With LDA, we obtain for Ge$_2$NiPd (Pmc2$_1$, no. 26) a mean atomic volume of 14 A^3/atom.

Experiment gives BCr (Cmcm) a work function of 3.03 eV (298 K). With PBEsol, we obtain for the (001) surface of orthorhombic BCr (4.4 Å thin film) (remark: doubtful) a work function of 4.7 eV.

Calculations on Ti2N2O (Cmc21) with PBEsol yield a theoretical band gap of 2.1 eV.

Calculations on Hg$_3$SSe$_3$Te$_2$Zn$_3$ (P31m, no. 157) with PET-OMAD-S+D3(BJ) (machine-learned potential) yield a speed of sound (shear waves, polycrystal) of 1.532 km s⁻¹ and a θ$_D$ from elastic constants of 174.1 K.

Calculations on the (010) surface of Ba2LaNbO6 (C2/m) (6.1 Å film) with PBEsol yield a surface energy per unit area of 0.9 J m⁻².

With SevenNet-l3i5 (machine-learned potential), we obtain for Ti3MoCo8 (P-4m2) a mean atomic volume of 12 A^3/atom.

Calculations on the (11$\bar{2}$0) surface of Ga$_2$Y (P6/mmm, no. 191) (8.5 Å thin film) with PBEsol (remark: doubtful: it includes the strain energy of another functional's geometry) yield a surface energy per unit area of 1.4 J m⁻².

Calculations on a sheet of Hf2SnO6 with PBEsol yield an average nearest-neighbor distance ⟨d$_{NN}$⟩ of 2.079 Å, a separation of the outermost nuclei along the surface normal of 1.965 Å, an a-axis lattice constant of 3.203 Å, a lattice parameter b of 16.73 Å and an O–neighbour distance averaged over the 3 closest atoms of 2.093 Å.

Calculations on Sn$_\text{Sb}$ (site 1 of 3) in a sheet of BiSb$_3$Se$_6$ (site fraction 1/6) with r2SCAN yield an a-axis lattice constant of 4.062 Å, a lattice parameter b of 7.080 Å, a separation of the outermost nuclei along the surface normal of 6.960 Å, an average bond length at the dopant site (6 nearest neighbors) of 2.885 Å and a relative change in area per atom of -0.081 %.

With PBE0@PBE, we obtain for the (010) surface of Hg$_2$Mg$_2$Te$_5$Zn (Cm, no. 8) (4.5 Å thin film) an electron affinity of 2.9 eV.

Experimentally, CoSi2 (Fm-3m) has a formation enthalpy of -102.9 kJ/mol. Calculations on fluorite-type CoSi$_2$ (Fm$\bar{3}$m, no. 225) with PBE yield an enthalpy of formation of -0.4 eV/atom.

Calculations on the (001) surface of cubic CNb (6.7 Å thin film) with PBE yield an electronic DOS in a window of about ±0.2 eV centered on the Fermi energy of 0.411 states/eV per atom.

Calculations on a sheet of BiSbTe3 (R3m) (2 layers) with PET-OMat-S+D3(BJ) (machine-learned potential) yield a cleavage energy E$_{cl}$ of 0.4 J m⁻².

Calculations on InGaSe2 (Pm) with LDA (remark: doubtful: the gap is so narrow that the bands may be inverted) yield a hole effective mass m$_h$* harmonically averaged over directions of 0.085 m0.

Calculations on a neutral Si vacancy in willemite-II Si3N4 (I-43d) (28-atom cell, Si-rich) with MACE-MPA-0 (machine-learned potential) yield a ΔE$_f$ of 10.9 eV.

Experimentally, CdTe (P63mc) has a band gap of 1.47 eV (film, UV-Vis absorption). Calculations on the (10-10) surface of wurtzite CdTe (P63mc) (12.1 Å film) with PW91 yield a theoretical band gap of 1.2 eV.

With r2SCAN, we obtain for the (110) surface of chalcopyrite-type P$_2$SiZn (7.6 Å thin film) an average nearest-neighbor distance ⟨d$_{NN}$⟩ of 2.236 Å, a film thickness (nucleus to nucleus) of 6.429 Å and a closest atom–atom distance of 2.135 Å.

With PBE+D3(BJ), we obtain for Bi$_\text{S}$ in MoS$_2$Se$_2$W (P$\bar{6}$m2, no. 187) (site fraction 1/8) an a-axis lattice constant of 3.232 Å, a cell length c of 12.69 Å, an average bond length at the dopant site (3 nearest neighbors) of 2.854 Å and a relative change in mean atomic volume of 3.371 %.

Calculations on HfO$_8$TiW$_2$ (Pmmm, no. 47) with r2SCAN yield an electronic DOS in a window of about ±0.4 eV centered on the Fermi energy of 0.441 states/eV per atom.

With r2SCAN, we obtain for Nb$_\text{W}$ in MoTaW (I4mm, no. 107) (11.1% Nb doping) an a-axis lattice constant of 3.200 Å, a cell length c of 9.667 Å, an average bond length at the dopant site (14 nearest neighbors) of 2.972 Å and a relative change in mean atomic volume of 0.633 %.

Calculations on a neutral O vacancy in ScInO3 (R3c) (40-atom cell) with PBEsol yield an average outward relaxation of the first-neighbor shell around the defect of -0.053 Å and a largest host-atom relaxation distance of 0.479 Å.

With PBEsol, we obtain for the (0001) surface of Fe$_6$Ge$_4$Li (R$\bar{3}$m, no. 166) (12.8 Å thin film) an electronic DOS in a window of about ±0.2 eV centered on the Fermi energy of 0.800 states/eV per atom and a largest local magnetic moment (spin contribution) of 2.016 μ_B.

Calculations on KBa2AsBr2 (Amm2) with PBE yield a mean atomic volume of 39 A^3/atom.

With PBEsol, we obtain for the (100) surface of HfO$_6$Sr$_2$Ti (I4/m, no. 87) (8.4 Å thin film) a surface energy per unit area of 1.2 J m⁻².

Calculations on As$_\text{O}$ (site 1 of 5) in O$_6$ReW (Pmma, no. 51) (8.33% As doping) with PBEsol yield an electronic DOS in a window of about ±0.4 eV centered on the Fermi energy of 0.204 states/eV per atom.

As measured, ScAg (Pm-3m) has a formation enthalpy of -52.5 kJ/mol. Calculations on B2 ScAg (Pm-3m) with LDA (remark: doubtful: it includes the strain energy of another functional's geometry) yield an enthalpy of formation of -0.3 eV/atom.

Calculations on the (001) surface of S$_2$Sn (Fd$\bar{3}$m, no. 227) (13.2 Å thin film) with PBE yield a surface energy per unit area of 0.3 J m⁻².

Calculations on a neutral Ru vacancy in B2 RuAl (Pm-3m) (32-atom cell, Ru-rich) with AM05 (remark: doubtful: it includes the strain energy of another functional's geometry) yield a ΔE$_f$ of 1.8 eV.

When bulk InSe (rhombohedral, R3m) is measured, the smallest direct gap is 1.35 eV. Calculations on a two-dimensional structure of gamma-InSe (R3m, no. 160) (1L) with HSE06 yield a theoretical E$_g$ (direct) of 2.510 eV.

Calculations on B$_6$NP$_5$ (P31m, no. 157) with PBEsol (remark: doubtful) yield a static dielectric constant of 9.

Calculations on the (11-20) surface of Al2CO (P-6m2) (5.1 Å film) with PBE yield a VBM depth below vacuum of 4.8 eV.

With PBE, we obtain for a two-dimensional structure of S$_3$SeZr$_2$ a theoretical band gap of 0.8 eV.